[PBEsol] monoclinic CaSbN (P2₁/m, #11): volume per atom = 20 Å3/atom
[BEEF-vdW] tetragonal Ag₂HgGeTe₄ (I4̄2m, #121): volume per atom = 34 Å3/atom
[HSE06] cubic WO₃, biaxially strained by +3.6% in the (111) plane: volume per atom = 14 Å3/atom [experiment: unstrained WO3 (P21/c): volume = 13.24 Å³/atom (diffraction)]
[MACE-MPA-0 (machine-learned potential)] L12 Fe3Pt (Pm-3m), +3% biaxial strain in the (111) plane: volume per atom = 14 Å3/atom [experiment: unstrained Fe3Pt (Pm-3m): volume = 14.49 Å³/atom (diffraction)]
[rev-vdW-DF2] tetragonal ordered MgSe₀.₅Te₀.₅ (P4/mmm, #123): volume per atom = 24 Å3/atom
[HSEsol+SOC] SnCSi (P-3m1): volume per atom = 17 Å3/atom
[r2SCAN+rVV10] orthorhombic CuPSe (Pmn2₁, #31): volume per atom = 17 Å3/atom
[HSE06] hexagonal MnCoGe: volume per atom = 13 Å3/atom